First-principles data

When a two-dimensional structure of Mo1 Se2 is calculated with HSE06@PBE, the electron affinity is 3.50 eV.
We ran PET-OMat-S (machine-learned potential) on Bi1 In1 Ni2 Sb2 (R3m, no. 160) and found that its Voigt–Reuss–Hill shear modulus is 19.40 GPa, its Hill Young's modulus EH is 53.33 GPa, its elastic stiffness coefficient c11 is 110.8 GPa, its elastic stiffness coefficient c12 is 52.97 GPa, its elastic stiffness coefficient c13 is 64.09 GPa and its elastic stiffness coefficient c33 is 70.57 GPa.
We ran PET-OMat-S (machine-learned potential) on Ge1 Pd2 Pt4 Si2 (Immm, no. 71) ([010] axis strained uniaxially by +3%) and found that its strain energy is 4.481 meV atom⁻¹ and its uniaxial tensile stress (negative in compression) is 3.026 GPa.
When TiZr2O6 (Immm) (at 6 GPa) is calculated with PBE, the a is 3.548 Å, the lattice parameter b is 4.988 Å, the c-axis lattice parameter is 10.52 Å, the crystal density is 5.824 g cm⁻³, the ⟨dNN⟩ is 2.120 Å and the distance from zirconium to the closest atom in its first coordination shell is 2.166 Å.
When Cu1 Nb1 O3 (Cc, no. 9) is calculated with r²SCAN, the ΔEf is -2.15 eV per atom.
When β-Na3SbS4 (uniaxial [111] strain of +2%, laterally clamped) is calculated with MACE-MPA-0+D3(BJ) (machine-learned potential), the strain energy is 0.900 meV atom⁻¹ and the uniaxial tensile stress (negative in compression) is 0.594 GPa.
When CdSn3O4 (P4mm) is calculated with optB88-vdW, the ΔEf is -1.30 eV per atom.
We ran r²SCAN on FeSi-type RuSi (biaxial ε∥ = -1.5%, (001) plane) and found that its calculated electronic band gap is 0.17 eV. Measurements on unstrained RuSi (P213) find a band gap of 0.26 eV (electrical transport).
When Hg1 Mg1 Se1 Te1 (R3m, no. 160) is calculated with SevenNet-0 (machine-learned potential), the K0 is 38 GPa.
When Ca1 Co3 O12 Sn4 (Im-3, no. 204) is calculated with PBE+U, the calculated Eg sampled on the k-grid (possibly larger than the full-zone gap, set to 0 when less than 0.1 eV) is 0.97 eV.
When F2 Fe1 O2 Sb1 (C2/c, no. 15) is calculated with WC, the calculated lowest direct band-gap energy E_dir is 0.649 eV.
When Ag2 Se1 (Pn-3m, no. 224) is calculated with LDA, the average volume per atom is 28.0 Å³/atom. Experiment gives Ag2 Se1 (P212121) a volume of 19.86 Å³/atom (290 K, diffraction).
We ran PBE on Al4 As1 Sb3 (R3m, no. 160) and found that its average volume per atom is 28.7 Å³/atom.
We ran PBE on cubic Rb3Bi ([111] axis strained uniaxially by +0.75%) and found that its average volume per atom is 48.1 Å³/atom.
When PdAu4Cu3Sn4 (C2/m) (+0.8% uniaxial strain along [010]) is calculated with PBE, the a is 5.859 Å, the lattice parameter b is 13.29 Å, the c-axis lattice parameter is 5.860 Å, the crystal density is 11.37 g cm⁻³, the ⟨dNN⟩ is 2.737 Å and the distance from copper to the closest atom in its first coordination shell is 2.683 Å.
When Ga1 In1 S2 (P-6m2, no. 187) is calculated with LDA, the average volume per atom is 22.8 Å³/atom.
We ran PET-OMAD-S (machine-learned potential) on C5 Nb2 Ta3 (C2/m, no. 12) (remark: without LO-TO splitting) and found that its highest Γ-point phonon frequency is 666 1/cm.
We ran LDA on B2 N1 P1 (R3m, no. 160) (biaxial ε∥ = +1.6%, (11-20) plane) and found that its softest optical mode frequency at q = 0 (negative if unstable) is 303.6 1/cm.
We ran optB88-vdW on Co2 Pt1 Rh1 (P3m1, no. 156) (at the lattice parameters of Ru2RhPt) and found that its calculated electronic band gap is 0.00 eV.
When Se4 Ta1 W1 (P-6m2, no. 187) ([11-20] axis strained uniaxially by -0.75%) is calculated with PBE+D3(BJ), the a is 3.359 Å, the c-axis lattice parameter is 12.55 Å, the crystal density is 9.259 g cm⁻³, the ⟨dNN⟩ is 2.560 Å, the distance from tantalum to the closest atom in its first coordination shell is 2.577 Å and the distance from Ta to its farthest first-shell neighbor is 2.583 Å. In the lab, unstrained W0.50Ta0.50Se2 (alloy, CdCl2 type, R-3m) shows a density of 8.999 g/cm³ (powder, X-ray density).
When Mo2 Se3 Te5 W2 (Pm, no. 6) (biaxial ε∥ = +0.75%, (001) plane) is calculated with r²SCAN+rVV10, the calculated electronic band gap is 0.00 eV.
We ran PBE on AuCu3-type ScIn3 and found that its crystal density is 6.907 g cm⁻³, its ⟨dNN⟩ is 3.211 Å, its a is 4.541 Å and its mean In-site bond distance (CN = 12) is 3.211 Å. When it is measured, a = 4.477 Å (Cu3Au type).
We ran PBEsol on Mg1 O2 (R-3m, no. 166) ([1-100]–[0001] shear strain: +5.4%) and found that its strain energy is 5.190 meV atom⁻¹ and its τ is 3.110 GPa.
We ran PBE on Ag2 Cu1 Sn1 (P3m1, no. 156) (5 GPa) and found that its average volume per atom is 17.7 Å³/atom.